DFT results

Calculations on MnPdTe2 (space group P-3m1) with PBEsol yield a volume of 21 Å3/atom.

With r²SCAN+D3(BJ), we obtain for BiSbSeTe2 (space group P2/m, monoclinic) a volume of 32 Å3/atom.

With r2SCAN, we obtain for Al3In (space group Pm-3m, cubic) a volume of 18 Å3/atom.

Calculations on Ge2RhVTe6 (space group R3, rhombohedral) with PBE+D3(BJ) yield a volume of 26 Å3/atom.

With RPBE, we obtain for WN2 (space group P-6m2, hexagonal) a volume of 10 Å3/atom. Experimentally, WN2 (R-3m) has a volume of 13.18 Å³/atom (diffraction).

Calculations on Na2HgSI (space group P4/mmm) with r2SCAN yield a volume of 30 Å3/atom.

With PBEsol, we obtain for HfZr5N8 (space group R-3m) a volume of 13 Å3/atom.

With PBEsol, we obtain for TaCo2Ni (space group R-3m, rhombohedral) a volume of 12 Å3/atom.